Simulation summary

B6Ba2CaO12 in R-3, no. 148
functional: r2SCAN+rVV10
E_f: -2.96 eV per atom

MgO6Y2Zr in P21/c, no. 14
functional: G0W0 with the Bethe-Salpeter equation (from r2SCAN)
remark: estimated for the indirect exciton, with the direct one at 6.10 eV
calculated G0W0+BSE optical gap: 5.82 eV

gadolinium stannate (Gd2Sn2O7) in Fd-3m, no. 227
functional: DFT-r2SCAN
calculated VBM–CBM gap: 3.61 eV
experimental value: band gap = 4.9 eV (experimental value quoted from Pei et al.)

FeMoSi in Pnma, no. 62
functional: DFT-r2SCAN
density: 7.63 g/cm³
decomposition energy (negative if stable): 31 meV/atom
E_coh: 5.29 eV per atom
electronic density of states at the Fermi level N(E_F): 0.52 per eV per atom

(2 1 0)-oriented CoSiTa surface in Pnma, no. 62, non-spin-polarized
functional: DFT-r2SCAN
work function Φ: 4.67 eV

Co2GaTa in Fm-3m, no. 225
functional: r2SCAN+DMFT at 600 K with a fixed double counting, paramagnetic
band gap of the paramagnetic state from DMFT: 0.0 eV
instantaneous local moment (DFT+DMFT): 1.424 μB
local magnetic moment at long times in dynamical mean-field theory: 0.42 μB

Fe3Pt in P-6m2, no. 187
functional: DFT-r2SCAN
total magnetic moment per atom: 0.00 Bohr magnetons per atom
experimental value: Fe0.75Pt0.25 (Pm-3m): saturation moment per atom = 2.15 μB

schafarzikite-type NiO4Sb2
functional: r2SCAN+U
total magnetic moment per atom: 0.00 Bohr magnetons per atom

Bi2Sn2Te5 in P-3m1, no. 164
functional: r2SCAN+rVV10
E_f: -0.28 eV per atom

Ge2Se3 in P21/c, start: HSE06
functional: G0W0@HSE06
minimum direct G0W0 band gap (HSE06 starting point): 1.60 eV
E_g^dir − E_g (HSE06+G0W0): 0.11 eV

(1 0 3)-oriented Mg5Sn2Sr surface in Immm, no. 71
functional: DFT-r2SCAN
surface energy σ: 0.61 J/m2

orthorhombic O5TiY2 in Pnma, no. 62
functional: DFT-HSE06
calculated VBM–CBM gap: 5.25 eV

CsH2AsO4 in Fdd2
functional: r2SCAN+rVV10
E_f: -1.51 eV per atom

La4MgMo2O12 in P-1, no. 2
functional: r2SCAN+U
E_f: -3.12 eV per atom

(0 0 1)-oriented alpha-diniobium carbide surface in Pnma, no. 62
functional: DFT-r2SCAN
work function Φ: 3.68 eV

BaBi2O6 in P-31m
functional: an optimally tuned hybrid (PBE-based, with a spin-orbit correction)
calculated energy difference ΔE_g between the smallest direct and fundamental band gaps using the optimally tuned (OT) hybrid: 0.02 eV